DFT results

Task: estimate the revTPSS result for an ultrathin sheet of GeC (two layers, turned 180°, C over C).
Answer: IP 4.7 eV

Task: estimate the PBE0@PBE result for an ultrathin sheet of SnSSe.
Answer: computed lowest direct bandgap 2.884 eV

Q: What does DFT (LDA) give for an ultrathin sheet of ordered AlTe0.5Se0.5 (remark: doubtful)?
A: The CBM depth below vacuum is 3.6 eV.

Q: What does MACE-MPA-0 (machine-learned potential) give for LaGe2 in #191?
A: The heat of formation is -0.7 eV/atom.

Q: What does PBEsol+D3 give for an ultrathin sheet of BiSbSe2Te (two layers, parallel, Se over Se)?
A: The IP is 5.5 eV.

Q: What does PET-OMAD-S (machine-learned potential) give for ordered K2AgAs0.5P0.5 in #12 (2 + 2 superlattice)?
A: The mean atomic volume is 28 Å3/atom.

Q: What does DFT (LDA) give for an ultrathin sheet of TaS2 (two layers, turned 180°, S over Ta)?
A: The near-Fermi-level density of states (DOS, window half-width ≈ 0.2 eV) is 0.737 states/eV per atom and the interlayer binding energy E_b of the two sheets is 0.232 J m⁻².

Q: What does DFT-HSE06 give for an ultrathin sheet of MoSTe (two layers, parallel, Te over a hollow)?
A: The computed E_gap is 0.4 eV.

Task: estimate the SevenNet-0 (machine-learned potential) result for zinc-blende SiGe in F-43m (1 + 1 superlattice).
Answer: mean atomic volume 22 Å3/atom

Q: What does PBE+D3(BJ) give for SbAsS2I2 in #26 (4 + 4 superlattice) (remark: doubtful)?
A: The directionally averaged hole effective mass (harmonic mean) is 1.137 m_e.

Q: What does CHGNet 0.3.0 (machine-learned potential) give for 4H-Au in P63/mmc?
A: The mean atomic volume is 18 Å3/atom.
In the lab, Au (Fm-3m) shows a volume of 16.96 Å³/atom (diffraction).

Q: What does EAM (force field) give for WMoCo6 in P-6m2?
A: The mean atomic volume is 12 Å3/atom.